HSE run on ceria (CeO2) finished: net moment = 0.00 μB/atom
r²SCAN run on Tc2GaAlSi2 [P4mm] finished: shear modulus = 162 GPa, Young's modulus = 385 GPa
HSE run on CaWN2 [P63/mmc] finished: theoretical least direct gap = 1.68 eV
HSE run on GaN [P42/mnm] finished: theoretical least direct gap = 3.19 eV; vs experimental value: GaN (wurtzite, P63mc): band gap 3.4 eV (at Γ)
r²SCAN run on BaY2Si2O8 [P3] finished: net moment = 0.00 μB/atom
r²SCAN run on ReRuB4 [P-6m2] finished: depth of absorption at 30.4 nm by TDDFT = 32.9 nm, depth of absorption at 58.4 nm by TDDFT = 5.4 nm, reflectance at 30.4 nm by TDDFT = 1.15 %, reflectance at 58.4 nm by TDDFT = 44.6 %
r²SCAN+rVV10 run on GeSiS4 [I-4] finished: energy of formation = -0.58 eV/atom
G0W0@r²SCAN run on Mg4HfN4 [P-1] finished: electrons' onset of fast impact ionisation by G0W0 = 7.8 eV, holes' onset of fast impact ionisation by G0W0 = 12.3 eV, lifetime of electrons 15 eV above the conduction bottom by G0W0 = 0.80 fs, theoretical band gap by G0W0, as the ionisation rates use it = 2.65 eV
HSE06 with independent particles, at long wavelengths run on BeZn3Al4Sb4Te4 [R3m], wavelength: 248 finished: long-wave refractive index by independent particles on HSE06's bands = 2.85, long-wave birefringence by independent particles on HSE06's bands = 0.008
r²SCAN run on LaAuO2 [P2/c] finished: energy of formation = -2.33 eV/atom
r²SCAN+U run on V2WO6 [P321] finished: theoretical band gap = 0.61 eV
r²SCANh run on ZnP2 [Pna21] finished: theoretical band gap = 2.19 eV; vs experimental value: ZnP2 (β, monoclinic): band gap 1.6 eV (single crystal, exciton series limit, exciton absorption series)
HSE run on KSbO(OH)4 [P-1] finished: theoretical band gap = 5.25 eV
r²SCAN run on delta-WN [P-6m2], no spin finished: density = 16.13 g/cm³, cohesive energy = 6.53 eV/atom, states at Fermi level = 0.492 per eV per atom; vs experimental value: WN (hexagonal, P-6m2): density 15940 kg/m³, or 15.94 g/cm³
r²SCAN run on CsRbSnBrCl5 [Imm2] finished: energy of formation = -1.71 eV/atom
HSE run on bixbyite In2O3 finished: highest vibration at Γ, without the longitudinal shift, in HSE06 = 627 cm⁻¹, strength of the strongest infrared line in HSE06 = 1463 km/mol per formula unit, strength per volume of all the infrared lines in HSE06 = 49.55 km/mol per Å³, share of the strongest infrared line in the strength of all, in HSE06 = 45 %, frequency of the strongest infrared line in HSE06 = 357 cm⁻¹; vs experimental value: highest zone-centre phonon 628 cm⁻¹ (cubic bixbyite, powder, 300 K, Raman scattering)